First-principles data

At the DFT-PBE level, Mg4PdPt [I4/mcm] shows a formation energy from the elements of -0.58 eV per atom. According to DFT-PBE, RbIrSe2 [R-3m] has a formation energy from the elements of -0.59 eV per atom. According to DFT-PBE, MnP2O6 (manganese(II) metaphosphate) [I4_122] has a formation energy from the elements of -1.96 eV per atom. According to DFT-PBE, Rb2PtP2 [Cmcm] has a formation energy from the elements of -0.32 eV per atom. At the DFT-PBE level, laitakarite (Bi4Se3) shows a formation energy from the elements of -0.27 eV per atom. According to r²SCAN+U+rVV10, Mo2Cl9 [P1] has a formation energy from the elements of -0.94 eV per atom. According to r²SCAN+U, ilmenite-type MgMnO3 has a formation energy from the elements of -2.39 eV per atom. Measurements on BaWO4 (I41/a) find a formation enthalpy of -407 kcal/mol, or -2.94 eV/atom (298 K). According to PBE0, tetragonal barium tungsten oxide has a formation energy from the elements of -2.70 eV per atom. At the DFT-r2SCAN level, CeFe3Si2 [P6/mmm] (nonmagnetic calculation) shows a formation energy from the elements of -0.16 eV per atom. At the DFT-r2SCAN level, BaSr2RuO6 [P2_1] shows a formation energy from the elements of -2.33 eV per atom. According to DFT-r2SCAN, Ni3SnSi2 [Cmc2_1] has a formation energy from the elements of -0.36 eV per atom. At the r²SCAN+U level, KMoO2 [R-3m] shows a formation energy from the elements of -1.92 eV per atom. At the DFT-r2SCAN level, Mn3CrRh4Te4 [P-4m2] shows a formation energy from the elements of -0.40 eV per atom. According to DFT-r2SCAN, ScZnAl [Imma] has a formation energy from the elements of -0.47 eV per atom. According to DFT-r2SCAN, AgV2S4 [C2/m] has a formation energy from the elements of -0.91 eV per atom. According to DFT-PBE, Au2MoO4 [I4_1/amd] has a formation energy from the elements of -1.02 eV per atom. At the DFT-r2SCAN level, Ca2CoNiGe4 [P2_1/m] shows a formation energy from the elements of -0.49 eV per atom. At the DFT-PBE level, CsB3O5 (caesium triborate) [Fdd2] shows a formation energy from the elements of -2.39 eV per atom. According to DFT-PBE, orthorhombic NH6B has a formation energy from the elements of -0.28 eV per atom. When I2O5 (P21/c) is measured, the formation enthalpy is -158.1 kJ/mol. At the r²SCAN+D4 level, I2O5 [Cc] shows a formation energy from the elements of -0.23 eV per atom. At the DFT-r2SCAN level, KTlTe [P6_3/mmc] shows a formation energy from the elements of -0.74 eV per atom. As measured, P4S10 (P-1) has a formation enthalpy of -308.9 kJ/mol (298 K). According to r²SCAN+D4, P4S10 [P-1] has a formation energy from the elements of -0.21 eV per atom. At the DFT-PBE level, Er2CuGe4O12 [P-1] shows a formation energy from the elements of -2.06 eV per atom. According to DFT-r2SCAN, YZr3N4 [P4/mmm] has a formation energy from the elements of -1.92 eV per atom. At the r²SCAN+rVV10 level, K2H2S3O11 [C2] shows a formation energy from the elements of -1.58 eV per atom. At the r²SCAN+rVV10 level, Cd5Mn3I16 [C2] shows a formation energy from the elements of -0.70 eV per atom. According to DFT-PBE, Cd2AsCl2 [P21/c] has a formation energy from the elements of -0.73 eV per atom. At the DFT-PBE level, ReMn2B6 [Cmcm] shows a formation energy from the elements of -0.36 eV per atom. According to r²SCAN+rVV10, ordered TiSe0.5S1.5 [P3m1] has a formation energy from the elements of -1.46 eV per atom. Experiment gives Tl2CrO4 (orthorhombic, Pnma) a formation enthalpy of -957 kJ/mol (298 K). At the DFT-PBE level, Tl2CrO4 (dithallium chromate) [P-3m1] shows a formation energy from the elements of -1.48 eV per atom. According to DFT-PBE, TiWB4 [P6/mmm] has a formation energy from the elements of -0.61 eV per atom. At the DFT-r2SCAN level, TaV2H [P6_3/mmc] shows a formation energy from the elements of -0.17 eV per atom.